Calculated properties

Within PBE+D3(BJ), bismuth antimonide (11-20) (R3m) (4.4 Å film) (remark: doubtful) is found to have a vacuum work function of 4.27 eV.
A 2D form of Bi1 Sb1 Se1 Te2 (R3m) (1 layer) was studied in r2SCAN+D4 (remark: doubtful), where its ionization energy equals 5.32 eV.
Within PW91, Hf1 Mo1 N2 (11-20) (P-6m2) (7.2 Å film) is found to have a DOS within ~0.2 eV of EF of 0.419 states/eV per atom.
The (010) surface of Ga3AlAs2Bi2 (Cm) (8.6 Å film) was studied in PBE, where its surface energy per unit area equals 0.38 J/m².
Within PET-OMAD-S (machine-learned potential), a neutral carbon vacancy (VC) in C1 Ta1 W1 (P3m1) (27-atom cell, from the pure elements) is found to have a defect formation enthalpy ΔHf of 1.87 eV.
C3 Ge2 Si5 (1 0 0) (C2) (15.3 Å film) was studied in RPBE, where its CBM depth below vacuum equals 4.07 eV.
Within GFN1-xTB (tight binding), a niobium dopant on a tungsten site (NbW) in a sheet of tungsten diselenide (8.33% Nb) is found to have a theoretical widest DOS gap near the Fermi level EF of 1.617 eV and a theoretical ε(lowest unoccupied) − ε(highest occupied) of 0.000 eV.
Within PBE, the (110) surface of V (Im-3m) (10.5 Å film) is found to have a DOS within ~0.2 eV of EF of 1.620 states/eV per atom.
PtCd2Zn (P4/mmm) was studied in PBEsol, where its DOS within ~0.4 eV of EF equals 0.348 states/eV per atom.
Experiment gives SrSnO3 (Pnma) a volume of 13.07 Å³/atom (diffraction). cubic strontium stannate was studied in LDA, where its volume equals 13.1 Å3/atom.
NiAgIn (P3m1) was studied in PBEsol, where its lowest optical phonon frequency at Γ (imaginary shown as negative) equals 76.05 1/cm.
Within PBEsol, a neutral germanium vacancy (VGe) (4-fold site) in Ge5 N8 Si1 (F-43m) (28-atom cell) is found to have an average outward relaxation of the first-neighbor shell around the defect of 0.207 Å and a greatest distance moved by any host atom of 0.215 Å.
Mg1 O2 Zn1 (R-3m) was studied in MACE-MPA-0 (machine-learned potential), where its volume equals 9.9 Å3/atom.
Within LDA, K1 N9 Na2 (C2/m) is found to have an average electron effective mass of 1.10 m0.
A sulfur dopant on a phosphorus site (SP) (next to 6 Nb) in As2 Nb3 P2 Ta1 (Cm) (25% S) was studied in PBE, where its DOS within ~0.4 eV of EF equals 0.276 states/eV per atom.
Experimentally, Cu2O (cuprite, Pn-3m) has an electron affinity of 3.3 eV (approximate). cuprite cuprous oxide (1 1 1) (9.8 Å film) was studied in PBEsol, where its CBM depth below vacuum equals 4.35 eV.